Computed values

PET-OMat-S (machine-learned potential) predicts that Fe₃B (triiron boride) (I4̄2m) (-2.4% biaxial strain parallel to (100)) has a volume per atom of 9.3 Å^3/atom.
PBEsol predicts that TaAs (Pnma) has a volume per atom of 17.4 Å^3/atom.
r²SCAN+SOC gives Hf4GaO8 (F-43m) (-1.5% biaxial strain in the (001) plane) a volume per atom of 14.8 Å^3/atom.
rev-vdW-DF2 predicts that Ta₂Sn₃S₆Se₄ (P3m1) has a volume per atom of 22.6 Å^3/atom.
rVV10 gives C₂N₂Se (Pbca) a volume per atom of 18.2 Å^3/atom. Experiment gives it a volume of 18.94 Å³/atom (200 K, diffraction).
SevenNet-l3i5 (machine-learned potential) gives the Mn-Pt-Pd-Co compound MnPt₂PdCo₂ (P4mm) a volume per atom of 13.2 Å^3/atom.
r2SCAN predicts that Y₃IrAl₃SnGe (P6̄) has a volume per atom of 20.7 Å^3/atom.
LDA gives MgB₂O₄ (magnesium metaborate) (I4/m) a volume per atom of 9.0 Å^3/atom.
HSE06 gives BeNa₂GeO₄ (I4̄) a volume per atom of 11.2 Å^3/atom.
PBEsol gives the Fe-Co-Pt compound Fe₃Co₃Pt₂ (Fmmm) (-2.25% biaxial strain parallel to (010)) a volume per atom of 11.8 Å^3/atom.
BEEF-vdW gives the uranium rhodium antimonide URhSb (F4̄3m) a volume per atom of 23.9 Å^3/atom.
r²SCAN+rVV10 gives the chromium manganese chloride CrMn₂Cl₆ (C2/m) a volume per atom of 22.4 Å^3/atom.
PBEsol gives the tin zinc telluride Sn₃ZnTe₄ (R3̄m) a volume per atom of 28.8 Å^3/atom.
HSE12s gives TiNb2CrN4 (R3m) (remark: doubtful) a volume per atom of 9.8 Å^3/atom.
HSE06+D3 gives CSe₂ (carbon diselenide) (P4₂/mnm) a volume per atom of 35.7 Å^3/atom.
HSE06 gives the cadmium mercury zinc telluride CdHgZn₂Te₄ (Pmm2) (Pm atomic arrangement with 62% mixed pairs) a volume per atom of 32.1 Å^3/atom.
EAM (force field) predicts that NiPdAu7 (P-31m) has a volume per atom of 16.1 Å^3/atom.
LDA gives Rh3Zn2In (P4/mmm) a volume per atom of 13.8 Å^3/atom.
MACE-MPA-0 (machine-learned potential) predicts that the lead tin selenide Pb₃Sn₂Se₅ (I4/mmm) has a volume per atom of 29.2 Å^3/atom.
PET-OMAD-S (machine-learned potential) gives B1 yttrium nitride (ε_[001] = +1%, uniaxial) a volume per atom of 14.4 Å^3/atom. Measurements on unstrained YN (Fm-3m) find a volume of 14.50 Å³/atom (diffraction).
PBEsol gives Th₄N₂Bi₂SO (C222) a volume per atom of 22.7 Å^3/atom.
PET-OMat-S+D3(BJ) (machine-learned potential) predicts that C₁₀H₆O₂ (P1̄) has a volume per atom of 10.2 Å^3/atom.
PET-OMat-S (machine-learned potential) gives ZrSeTe (I2₁2₁2₁) a volume per atom of 38.2 Å^3/atom.
MACE-MPA-0 (machine-learned potential) gives rock-salt niobium nitride a volume per atom of 11.0 Å^3/atom. As measured, it has a volume of 10.47 Å³/atom (diffraction).
PBEsol gives the Mn-Al compound Mn₃Al₅ (Cmmm) (+1.5% biaxial strain parallel to (001)) a volume per atom of 13.7 Å^3/atom.
AM05 predicts that Sr3In2O5Te (P4/mmm) has a volume per atom of 18.1 Å^3/atom.
PBEsol predicts that the Hf-Cu-Zn compound HfCu₄Zn (F4̄3m) (ε_[110] = -0.5%, uniaxial) has a volume per atom of 13.3 Å^3/atom.
PBEsol predicts that the Mg-Cd-Ga compound MgCd₃Ga₅ (Fmm2) has a volume per atom of 19.1 Å^3/atom.
rev-vdW-DF2 gives Sn4Zn4Te3Se5 (Cmm2) (Cmm2 order with 42% unlike pairs) a volume per atom of 28.4 Å^3/atom.
PBEsol predicts that beta-HgS (F-43m) has a volume per atom of 25.5 Å^3/atom. Measurements on it find a volume of 25.05 Å³/atom (diffraction).
PET-OMat-S (machine-learned potential) gives the molybdenum cobalt nickel silicide Mo₃Co₂NiSi₃ (P3m1) (ε_[11̄00] = -1%, uniaxial) a volume per atom of 14.4 Å^3/atom.
PBEsol predicts that Na₂SiSe₃ (Cmc2₁) has a volume per atom of 27.5 Å^3/atom.